Calculated properties

crystal; symmetry; functional; B0 [GPa]; measured
SnSe5; #12; rVV10; 35; -
α-PbO2-type GeO2; Pbcn; GGA-PBEsol; 240; bulk modulus 256 GPa (powder, diamond-anvil X-ray diffraction)
Zr2AgIn; P4/mmm; PET-MAD-S 1.6 (machine-learned potential); 94; -
Zr6Fe7; #166; PET-OMat-S (machine-learned potential); 111; -
LaIrGe; #194; GGA-PBEsol; 113; -
SrTlO2Br; #11; GGA-PBEsol; 39; -
Rb2Se5; #12; PET-OMat-S+D3(BJ) (machine-learned potential); 20; -
LiAgSc2Se4; #82; GGA-PBEsol; 41; -
CdNiF4; #65; PET-OMat-S (machine-learned potential); 90; -
Ti4Fe3RuAl8; P-43m; MACE-MPA-0+D3(BJ) (machine-learned potential); 188; -
ordered In0.5Al0.5B2N3; #156; GGA-PBEsol; 258; -
ordered In0.25Ga0.75P0.75As0.25; #6; PET-OMat-S (machine-learned potential); 67; -
BaSr2V2O8; R3m; PET-OMAD-S+D3(BJ) (machine-learned potential); 90; -
MgCu3Ga2; #194; GGA-PBEsol; 102; -
YScAgCu; #216; GGA-PBEsol; 85; -
Ba4CuAgAu2O8; #139; MACE-MPA-0 (machine-learned potential); 53; -